Calculated properties

HISS gives the Nb4SbSe8(001) surface (F-43m) (15.8 Å thin film) a theoretical band-gap energy of 0.00 eV.
PBEsol+SOC predicts that Na2FeBr4 (Cmmm) has a theoretical occupied-unoccupied gap of 0.000 eV.
r2SCAN+D3(BJ) predicts that a 2D form of ZrBrCl (R3m) (4-layer) has a cleavage energy of 0.33 J m⁻².
MS1 gives YAu8Al4 (C2/m) a DOS within ~0.4 eV of EF of 0.327 states/eV per atom.
optB86b-vdW gives the point defect In_{Hf} in HfSn3S7Te (P3m1) (substitution level 1/4) (remark: doubtful: it includes the strain energy of another functional's geometry) a substitution energy of 4.20 eV.
HSEsol predicts that the Lu2Pt(010) surface (Pnma) (4.6 Å thin film) has a workfunction of 2.88 eV.
SCAN+rVV10 gives a neutral As interstitial in BeAs2 (P21/c) (48-atom cell, As-rich) (remark: doubtful: it includes the strain energy of another functional's geometry) an E_form of 2.50 eV.
N12-SX predicts that the SbAlTe3(001) surface (P-1) (21.5 Å thin film) has a theoretical band-gap energy of 0.36 eV.
r²SCAN predicts that ordered Ga0.4Al0.6 (R-3m) has an atomic volume of 16.4 Å^3/atom.
r²SCAN predicts that the point defect Cu_{Ag} in Y5Rh2Ag (Fmmm) (substitution level 1/4) has a lattice parameter a of 10.79 Å, a lattice constant b of 10.80 Å, a cell length c of 13.54 Å, a mean distance between the dopant and its 10 nearest neighbours of 3.241 Å and a relative variation of the volume per atom of -0.738 %.
HSE predicts that ordered GaP0.5As0.25Sb0.25 (P222_1) has a theoretical widest band gap in the vicinity of the Fermi level of 1.285 eV and a theoretical occupied-unoccupied gap of 1.285 eV.
EV93 gives the point defect Ca_{Mg} in MgSc3Ir2 (P4/mmm) (substitution level 1/4) a DOS within ~0.4 eV of EF of 0.618 states/eV per atom.
BEEF-vdW gives the TiNbMoZn(110) surface (P4mm) (9.2 Å thin film) (remark: doubtful: it includes the strain energy of another functional's geometry) a γ_surf of 2.11 J m⁻².
HSE predicts that the CoNi2Cu(11-20) surface (R-3m) (6.2 Å thin film) (remark: doubtful: the run may have ended in a false, metastable or unconverged electronic or spin state) has a net magnetization of 0.94 Bohr magnetons per atom.
HSE predicts that the (100) surface of Sr2Fe2OSe2F2 (I4/mmm) (4.0 Å film) has a net magnetization of 0.89 Bohr magnetons per atom.
MACE-MPA-0 (machine-learned potential) predicts that the point defect Pb_{Ge} in FeAl6Ge2 (P31m) (substitution level 1/12) has a substitution energy of 1.09 eV.
rSCAN gives OsIn3 (P4_2/mnm) an absorption edge at α = 10 μm⁻¹ of 1.158 eV, a R(589 nm) of 45.05 %, a RI at 589 nm of 4.642, an Im(ñ) at 589 nm of 1.399, a RI at 193 nm of 1.002 and an Im(ñ) at 193 nm of 2.562.
GGA-PBEsol predicts that Si substituting for P (site 4 of 4) in In2Ga3P4Sb (Cm) (1 in 12) has a theoretical occupied-unoccupied gap of 0.000 eV.
r²SCAN gives the CuSn2(100) surface (Pnma) (5.3 Å thin film) a γ_surf of 0.50 J m⁻².
HSE06+D3(BJ) predicts that the point defect Pb_{As} in beta-As2Te3 (substitution level 1/14) has a theoretical widest band gap in the vicinity of the Fermi level of 0.683 eV and a theoretical occupied-unoccupied gap of 0.000 eV. When undoped As2Te3 (amorphous) is measured, the optical gap is 0.82 eV (298 K, Tauc extrapolation, optical absorption).
r2SCAN+D3(BJ) gives the neutral point defect V_{As} in NaScAs2O7 (C2) (simulation box of 33 atoms) (remark: doubtful) a theoretical widest band gap in the vicinity of the Fermi level of 1.600 eV.
r²SCAN predicts that Ni2V2O7 (C2/m) (remark: doubtful) has a hole effective mass (harmonic mean over directions) of 1.210 m0.
r2SCAN50 predicts that MgZn2SSe2 (Cm) has a theoretical widest band gap in the vicinity of the Fermi level of 5.514 eV and a theoretical occupied-unoccupied gap of 5.514 eV.
PBEsol0 predicts that Ba3Ti2PbO9 (P-3m1) has a theoretical widest band gap in the vicinity of the Fermi level of 4.211 eV and a theoretical occupied-unoccupied gap of 4.211 eV.
DFT-LDA gives Au3Ag3Al2 (P-62m) a DOS within ~0.2 eV of EF of 0.242 states/eV per atom.
r2SCAN+SOC gives Ti4Ir3 (P63/m) (remark: doubtful: it includes the strain energy of another functional's geometry) an enthalpy of formation of -0.78 eV atom⁻¹.
r2SCAN+D3(BJ) predicts that ordered TaSnS3.5Se0.5 (P3m1) has a DOS within ~0.4 eV of EF of 0.289 states/eV per atom.
HSE gives the point defect Cd_{Zn} (site 2 of 2) in BeHgZn2Te4 (I-4) (substitution level 1/10) a substitution energy of 0.05 eV.
DFT-LDA gives a sheet of VSe2 (P63/mmc) (4 layers) (remark: doubtful) a workfunction of 5.87 eV. As measured, VSe2 (P-3m1) has a work function of 5 eV (film, 1 layer, 300 K, synchrotron photoemission).
r2SCAN+D4 gives Bi3Sb5O4S8 (Imm2) a median of the optical transition energies of 2.116 eV.
GGA-PBEsol predicts that MgFeNi2C (P4/mmm) has an atomic volume of 10.6 Å^3/atom.
HSEsol predicts that a 2D form of TiSnPtS6 (R3) (2-layer) (remark: doubtful: the cells may differ in a second way, such as a distortion that only some of them made, so their differences needn't come from the stated change) has an EA of 5.40 eV.